First-principles data

With r²SCAN, we obtain for V₆NiBi₂ [P6̄2m] a lowest optical phonon at the zone centre (negative if imaginary) of -84.38 cm⁻¹. With r²SCAN, we obtain for Lu₃CP [Cmcm] a bulk modulus of 100 GPa. With HSE06, we obtain for Mg₂AlBiO₆ [R3] ((0001) biaxial strain, ε = -0.8%) a lattice constant a of 5.105 Å, a lattice constant c of 13.82 Å, a density of 6.076 g/cm³, a mean distance to the nearest neighbour of 1.959 Å, a shortest distance from Mg to its first shell of neighbours of 2.006 Å and a longest distance from Mg to its first shell of neighbours of 2.155 Å. With PBEsol, we obtain for HfTi2Cr2N5 [R3m] (+2.4% biaxial strain in the (0001) plane) a density of states within about 0.2 eV of the Fermi level of 0.385 states/eV per atom, a spin polarisation near the Fermi level of 2.73 %, a largest spin moment on one atom of 2.244 μB, an energy relative to the unstrained cell of 17.48 meV/atom and a mean in-plane stress, positive in tension of 12.35 GPa. With SCAN, we obtain for CsAuF₄ [P4/mmm] a formation energy of -1.84 eV per atom. Calculations on Fe₃PtPdNi₇ [Pmmm] (under +5.4% shear between [010] and [001]) with r²SCAN yield a magnetic moment of 1.28 μB per atom. With PET-OMat-S (machine-learned potential), we obtain for MnB₄ [Pnnm] ((100) biaxial strain, ε = +2%) a volume of 7.4 Å³ per atom. When unstrained MnB4 (C2/m) is measured, the volume is 7.33 Å³/atom (diffraction). With rVV10, we obtain for KrF3 [P21/c] (at 0.5 GPa) (remark: without LO-TO splitting) a highest zone-center phonon of 550 cm⁻¹. With r²SCAN, we obtain for Ta₂WAl [P4/mmm] a calculated band gap of 0.00 eV. Calculations on Ti₃PtS₈ [R3̄m] (pressure: 3 GPa) with r2SCAN+D3(BJ) yield a lattice constant a of 6.706 Å, a lattice constant c of 16.94 Å, a density of 4.493 g/cm³, a mean distance to the nearest neighbour of 2.394 Å, a shortest distance from Pt to its first shell of neighbours of 2.395 Å and a longest distance from Pt to its first shell of neighbours of 2.395 Å. With revTPSS, we obtain for Sr₂Fe₂CP₂ [C2/m] (remark: doubtful: it includes the strain energy of another functional's geometry) a formation energy of -0.62 eV per atom. With PBEsol, we obtain for Ru₂Ge [P6̄2m] a bulk modulus of 249 GPa. With r²SCAN, we obtain for Ta₄Ru₂CoCu [Amm2] a formation energy of -0.18 eV per atom. With Stillinger-Weber (force field), we obtain for Cd₂Zn₄STe₂Se₃ [Cm] ((001) biaxial strain, ε = -2%) a volume of 25.1 Å³ per atom. With r2SCAN+rVV10, we obtain for FeBi2F8 [C2/m] a magnetic moment of 0.36 μB per atom. Calculations on Pt7Cu [Fm-3m] with HSE06 yield a calculated band gap of 0.00 eV. Calculations on ScAuGa [C2/m] with PET-OMAD-S (machine-learned potential) yield a bulk modulus of 104 GPa. Calculations on Mn₂HgS₂Te [Imm2] with HSE06 (remark: not the ground state) yield a calculated band gap of 1.21 eV. With PET-MAD-S 1.6 (machine-learned potential), we obtain for Hg₂Zn₂S₃Te [R3m] ((112̄0) biaxial strain, ε = +0.5%) an energy relative to the unstrained cell of 0.410 meV/atom and a mean in-plane stress, positive in tension of 0.502 GPa. With rVV10, we obtain for BiSb₃S₃ [R3̄m] ((0001) biaxial strain, ε = +2%) a calculated band gap of 0.00 eV. Calculations on BaMg₂AgSi [I4mm] with SevenNet-0 (machine-learned potential) yield a formation energy of -0.30 eV per atom. With MACE-MPA-0 (machine-learned potential), we obtain for hcp Cu ((0001) biaxial strain, ε = +4.5%) a lowest optical phonon at the zone centre (negative if imaginary) of 117.6 cm⁻¹. With PET-OMat-S (machine-learned potential), we obtain for Fe₃Ni [Cmmm] a formation energy of 0.00 eV per atom. Calculations on Pb₃CdSeTe₃ [Cm] with PET-OMat-S (machine-learned potential) yield a volume of 32.9 Å³ per atom. Calculations on Ba2TiTaO6 [Fm-3m] (at 3 GPa) with PBEsol yield a density of states within about 0.2 eV of the Fermi level of 0.202 states/eV per atom. Calculations on Pb₄SSe₂Te [R3m] (30% unlike-species pairs, R3m ordering) with SevenNet-l3i5 (machine-learned potential) yield a formation energy of -0.52 eV per atom. Calculations on In₄Al₃Sb₇ [R3m] (43% unlike-species pairs, R3m ordering) with PBEsol yield an energy relative to the R3m order with 29% unlike pairs of -0.799 meV/atom. With HSE06, we obtain for TiV₄Mo [F4̄3m] (remark: doubtful: the average over energy may be far from the value at the Fermi level itself, and can even change the other way) a density of states within about 0.2 eV of the Fermi level of 1.365 states/eV per atom. Calculations on Sc₂SSe₂ [Immm] with SCAN yield a hole mass (harmonic mean over directions) of 0.334 m_e. With HSEsol, we obtain for FeCoPtAu₅ [Pmm2] a density of states within about 0.2 eV of the Fermi level of 0.305 states/eV per atom, a spin polarisation near the Fermi level of -26.85 % and a largest spin moment on one atom of 3.458 μB. With optPBE-vdW, we obtain for La₁₂CoAuIn₄ [P6̄2m] a density of states within about 0.4 eV of the Fermi level of 1.303 states/eV per atom. With r²SCAN, we obtain for Co₃PtCu₂ [Amm2] (remark: doubtful: it includes the strain energy of another functional's geometry) a formation energy of 0.02 eV per atom.